According to r²SCAN, Sc2Ti4O9 (P-3c1) has a crystallographic density D_x of 4.34 g/cm³, an E_compound − E_competing phases of 54 meV/atom, a cohesive energy (E_coh) of 6.83 eV atom⁻¹ and a density of states at the Fermi energy of 0.26 per eV per atom. At the r2SCAN+rVV10 with HSE06 band edges level, a film of KI (100) on InTaO4 (010) shows a hole barrier from KI into InTaO4 of 0.870 eV and an electron barrier from InTaO4 into KI of 0.222 eV. According to HSE06 with spin–orbit coupling, the junction between InAs and In0.625Ga0.375As, pseudomorphic on In0.625Ga0.375As(001) has an electron barrier from InAs into In0.625Ga0.375As of 0.0819 eV, a hole barrier from InAs into In0.625Ga0.375As of 0.113 eV, a calculated E_g(InAs) of 0.325 eV and a calculated E_g(In0.625Ga0.375As) of 0.520 eV. According to r2SCAN+rVV10, the MgB2 (10-11)/RbIO3 (11-20) interface has a shortest nearest-neighbor distance across the interface of 1.32 Å and a potential step due to the interface dipole of -1.57 eV. According to HSE06 with spin–orbit coupling, the junction between In0.0625Al0.3125Ga0.625Sb and In0.3125Al0.3125Ga0.375Sb, pseudomorphic on In0.3125Ga0.6875Sb(001) has an electron barrier from In0.0625Al0.3125Ga0.625Sb into In0.3125Al0.3125Ga0.375Sb of -0.0103 eV, a hole barrier from In0.0625Al0.3125Ga0.625Sb into In0.3125Al0.3125Ga0.375Sb of 0.0281 eV, a calculated E_g(In0.0625Al0.3125Ga0.625Sb) of 0.733 eV and a calculated E_g(In0.3125Al0.3125Ga0.375Sb) of 0.750 eV. At the r2SCAN+rVV10 level, the Co2B (101)/LaCuOSe (102) interface shows a shortest nearest-neighbor distance across the interface of 1.89 Å and a potential step due to the interface dipole of 1.03 eV. At the r²SCAN level, A15 V3Si shows a G of 87 GPa and an elastic modulus (E) of 228 GPa. In the lab, it shows a Young's modulus of 213 GPa (ultrasonic). According to r2SCAN+rVV10, the Ni3Si (100)/Ag (111) interface, fit 2 has an interface separation energy of 3.29 J m-2, a shortest nearest-neighbor distance across the interface of 2.58 Å and a ΔΦ (Ni3Si relative to Ag) of 0.539 eV. At the r2SCAN+rVV10 with HSE06 band edges level, Pnma Ni2Ge(100) on C2/c LuNbO4(010) (remark: this method failed a lab check: a barrier's change between two metals on one substrate) shows a Schottky barrier Φ_n of 0.622 eV and a Schottky barrier Φ_p of 4.58 eV. At the r2SCAN+rVV10 level, Fm-3m Al(110) on Pnma LaYO3(100), fit 2 shows a shortest nearest-neighbor distance across the interface of 1.79 Å and a potential step due to the interface dipole of 2.01 eV. At the r2SCAN+rVV10 level, the Ge (110)/BaCu2Se2 (100) interface shows an interface separation energy of 1.43 J m-2, a shortest nearest-neighbor distance across the interface of 2.32 Å and a potential step due to the interface dipole of 0.247 eV. At the r2SCAN+rVV10 level, the HfS2 (0001)/InS (101) interface shows an interface separation energy of 0.369 J m-2, a shortest nearest-neighbor distance across the interface of 3.10 Å and a potential step due to the interface dipole of -0.0395 eV. At the r2SCAN+rVV10 level, the cubic ZnS (111)A/ZrMo2O8 (20-1) interface shows an interface separation energy of 1.32 J m-2, a shortest nearest-neighbor distance across the interface of 1.86 Å and a potential step due to the interface dipole of -0.530 eV. According to r2SCAN+rVV10 with HSE06 band edges, SrMg2Bi2 (0001) contacted by Ag (111) (remark: this method failed a lab check: a barrier's change between two metals on one substrate) has a Schottky barrier Φ_n of 0.453 eV. At the r2SCAN+rVV10 level, a Nb (110) coating on LaAlO3 (10−10) shows a vertical distance across the interface of 1.46 Å. According to r2SCAN+rVV10, the Nb2C (011)/Ca3WO6 (001) interface has a shortest nearest-neighbor distance across the interface of 2.04 Å and a potential step due to the interface dipole of 0.932 eV. At the r²SCAN level, a GaN channel with an a-Ti0.9La0.1O1.95 dielectric (remark: a learned potential made the glass) shows an insulator density of 3.78 g/cm³ and an insulator's high-frequency relative permittivity ε_∞ of 4.61. According to r2SCAN+rVV10 with HSE06 band edges, a film of LaCuOS (101) on AlN (10-10) has a hole barrier from LaCuOS into AlN of 1.53 eV and an electron barrier from AlN into LaCuOS of -1.25 eV. At the r2SCAN with hybrid band edges level, a 4H-SiC channel with an a-Hf2La2O7 dielectric (remark: a learned potential made the glass) shows a valence-band offset ΔE_v (barrier for holes) of 2.03 eV. According to DD-r2SCANH with spin-orbit coupling, ordered K0.625Na0.375Ta0.375Nb0.625O3 (P1) has a DD-r²SCANH E_g(min. direct) − E_g(fundamental) of 0.00 eV. According to r2SCAN+rVV10, the Sm (0001)/Ag3Sn (001) interface has an interface separation energy of 2.46 J m-2, a shortest nearest-neighbor distance across the interface of 3.05 Å and a ΔΦ (Sm relative to Ag3Sn) of -0.969 eV. According to r2SCAN+rVV10 with HSE06 band edges, an Ir (001) coating on CaSnO3 (001) has a Schottky barrier Φ_n of 0.940 eV. According to r2SCAN+rVV10 with HSE06 band edges, a film of NaScO2 (0001) on Si (100), fit 2 has a hole barrier from NaScO2 into Si of -0.459 eV and an electron barrier from Si into NaScO2 of 4.21 eV. At the HSE06 with spin–orbit coupling level, the junction between GaAs and MgS, pseudomorphic on Ge(110) shows a hole barrier from GaAs into MgS of 2.69 eV, a calculated E_g(GaAs) of 1.31 eV and a calculated E_g(MgS) of 4.53 eV.